Simulation summary

tetragonal GaAlN2 (No. 115), (2+2) SL; r2SCAN; mass density: 4.745 g/cc; average nearest-neighbor distance ⟨d_NN⟩: 1.912 angstrom; lattice parameter a: 3.140 angstrom; c-axis length: 8.854 angstrom; mean interatomic distance between aluminum and its 4 nearest neighbouring atoms: 1.896 angstrom; mean interatomic distance between gallium and its 4 nearest neighbouring atoms: 1.946 angstrom
tetragonal Ga2InGe (No. 123); WC; heat of formation: 0.09 eV/atom
cubic Al2PdLi (No. 225); HISS; density of electronic states g(E) within roughly 0.2 eV on either side of the Fermi level: 0.184 states/eV per atom; average band velocity magnitude at E_F: 13.06 10⁵ m/s
cubic Au5Sc (No. 216); MS1; heat of formation: -0.39 eV/atom
trigonal Ir2Cu (No. 164); LDA (VWN); density of electronic states g(E) within roughly 0.2 eV on either side of the Fermi level: 0.744 states/eV per atom; average band velocity magnitude at E_F: 5.540 10⁵ m/s
SnSiO4 (I-4), +1.5% biaxial strain in the (001) plane; HSE06; theoretical bandgap energy: 5.24 eV
Heusler SnPd2Y, under 7.5 GPa pressure; r2SCAN; lattice parameter a: 6.630 angstrom; mass density: 9.584 g/cc; average nearest-neighbor distance ⟨d_NN⟩: 2.871 angstrom; shortest Pd–neighbor distance in the first coordination shell: 2.871 angstrom; longest Pd–neighbour distance in the first coordination sphere: 2.871 angstrom; dilatation ΔV/V: -5.339 % [measured: SnPd2Y (Fm-3m) at ambient pressure: a = 6.702 Å (diffraction)]
BaSrIrNiO6 (F-43m); r2SCAN (remark: doubtful); CBM effective mass: 5.20 m₀
3R graphite (carbon), ε = +2% along [11-20], all other strain components zero; LDA; elastic strain energy: 10.87 meV atom⁻¹; uniaxial tensile stress (negative in compression): 20.89 GPa
trigonal Ga6N2P3As (No. 156), ε_biax = +1% in the (0001) plane; LDA; density of electronic states g(E) within roughly 0.4 eV on either side of the Fermi level: 0.064 states/eV per atom; elastic strain energy: 2.217 meV atom⁻¹; average in-plane normal stress (+ tensile, − compressive): 2.054 GPa
tetragonal RhIrSrB2 (No. 119); HSE06; min. optical phonon freq. at Γ (imag. as negative): 95.41 cm-1
rhombohedral SnBaK2I6 (No. 146); PBEsol; average high-frequency dielectric constant: 4.001; directionally averaged long-wavelength refractive index: 2.000; Δn (n_e − n_o): 0.007